Computed values

HSE06 run on Fe6SiGe2 (P31m), neutral vacancy on the Fe sublattice (V_Fe) (13-fold site), calculated in a cell of 27 atoms finished: density of states within about 0.4 eV of the Fermi energy = 0.360 states/eV per atom, DOS spin polarization near EF = -23.67 %, total spin moment ms of the cell = 42.07 Bohr magnetons, maximum local spin moment = 3.041 Bohr magnetons
vdW-DF3-opt2 run on Ba2Au3Cu (Fmmm), neutral vacancy on the Au sublattice (V_Au) (site 1 of 2), calculated in a cell of 36 atoms finished: density of states within about 0.4 eV of the Fermi energy = 0.409 states/eV per atom
PBEsol run on NaCl-type scandium monosulfide, substitutional Mn on the Sc site (Mn_Sc), substituted fraction x = 1/16 finished: density of states within about 0.4 eV of the Fermi energy = 0.519 states/eV per atom, DOS spin polarization near EF = -6.96 %, total spin moment ms of the cell = 3.964 Bohr magnetons, maximum local spin moment = 3.895 Bohr magnetons
optPBE-vdW run on Cr3NbTi2N6 (P3m1), neutral native N interstitial (N_i), calculated in a cell of 48 atoms finished: density of states within about 0.4 eV of the Fermi energy = 0.444 states/eV per atom, DOS spin polarization near EF = 16.47 %, total spin moment ms of the cell = 29.06 Bohr magnetons, maximum local spin moment = 2.465 Bohr magnetons
PBEsol run on ordered W0.8Mo0.2C (P-6m2), substitutional O on the C site (O_C) (site 1 of 3), 5% O doping finished: density of states within about 0.4 eV of the Fermi energy = 0.133 states/eV per atom
PBEsol run on MgTa2Pd9 (P4/mmm), Mo substituting for Ta, 1 in 8 finished: density of states within about 0.4 eV of the Fermi energy = 0.358 states/eV per atom, DOS spin polarization near EF = 18.07 %, maximum local spin moment = 1.149 Bohr magnetons
PBEsol run on PbTe2 (I4/mcm), P substituting for Te, 1 in 16 finished: density of states within about 0.4 eV of the Fermi energy = 0.242 states/eV per atom
PBEsol+SOC run on cubic perovskite SrFeO3 (Pm-3m) finished: density of states within about 0.4 eV of the Fermi energy = 0.247 states/eV per atom, maximum local spin moment = 2.770 Bohr magnetons, largest absolute orbital contribution to an atom's magnetic moment = 0.019 Bohr magnetons [experimental value: ordered moment = 2.96 μB (for Fe, at 2 K, by neutron diffraction, on a single crystal)]
r2SCAN run on CaScBi2 (R-3m) finished: density of states within about 0.4 eV of the Fermi energy = 0.542 states/eV per atom
HSE06 run on C15 TaCr2, substitutional Pt on the Ta site (Pt_Ta), substituted fraction x = 1/8 finished: density of states within about 0.4 eV of the Fermi energy = 0.532 states/eV per atom
OFR2 run on Ti3Ga2O (P4_132), substitutional Hg on the Ga site (Hg_Ga), substituted fraction x = 1/8 finished: density of states within about 0.4 eV of the Fermi energy = 0.531 states/eV per atom
PBEsol run on ZrNb2Al (P4/mmm), substitutional In on the Al site (In_Al), substituted fraction x = 1/8 finished: density of states within about 0.4 eV of the Fermi energy = 0.944 states/eV per atom
BEEF-vdW run on tetragonal nickel chromite finished: density of states within about 0.4 eV of the Fermi energy = 1.006 states/eV per atom, DOS spin polarization near EF = 2.51 %, maximum local spin moment = 2.689 Bohr magnetons [experimental value: NiCr2O4 (Fddd): ordered moment = 1.83 μB (for Ni, 2 K, neutron powder diffraction)]
r²SCAN+SOC run on NbTi2Te5Se (Cm) finished: density of states within about 0.4 eV of the Fermi energy = 0.535 states/eV per atom
r²SCAN+rVV10 run on Zr2Ta2WC5 (Cm), neutral vacancy on the Zr sublattice (V_Zr) (site 2 of 2), calculated in a cell of 30 atoms finished: density of states within about 0.4 eV of the Fermi energy = 0.238 states/eV per atom
r2SCAN run on LaAg3Zn2 (P6_3/mmc) finished: density of states within about 0.4 eV of the Fermi energy = 0.458 states/eV per atom
r2SCAN run on YAu2GaAl (P4/nmm), neutral vacancy on the Y sublattice (V_Y), calculated in a cell of 30 atoms finished: density of states within about 0.4 eV of the Fermi energy = 0.412 states/eV per atom
TASK run on Ti4ZnAl11 (P4mm), V substituting for Ti (site 1 of 4), 25% V finished: density of states within about 0.4 eV of the Fermi energy = 0.314 states/eV per atom
r2SCAN run on LaCo2 (P6/mmm) finished: density of states within about 0.4 eV of the Fermi energy = 0.707 states/eV per atom, DOS spin polarization near EF = -22.16 %, maximum local spin moment = 1.626 Bohr magnetons
r²SCAN+SOC run on ordered Ta0.75Nb0.25Pd2 (Immm) finished: density of states within about 0.4 eV of the Fermi energy = 0.508 states/eV per atom
v2-sregTM run on La2YGaN (P4/mmm), neutral native Y interstitial (Y_i), calculated in a cell of 30 atoms finished: density of states within about 0.4 eV of the Fermi energy = 0.539 states/eV per atom
vdW-DF3-opt2 run on HfTaSe3Te (P3m1), substitutional I on the Te site (I_Te), substituted fraction x = 1/4 finished: density of states within about 0.4 eV of the Fermi energy = 0.364 states/eV per atom
PBEsol run on MnFe2Pd2Ni7 (P-4m2), substitutional Co on the Pd site (Co_Pd), substituted fraction x = 1/8 finished: density of states within about 0.4 eV of the Fermi energy = 0.834 states/eV per atom, DOS spin polarization near EF = -34.21 %, total spin moment ms of the cell = 58.26 Bohr magnetons, maximum local spin moment = 3.460 Bohr magnetons
r2SCAN run on La2RuN3 (Immm), S substituting for N (next to 2 Ru), 1 in 15 finished: density of states within about 0.4 eV of the Fermi energy = 0.608 states/eV per atom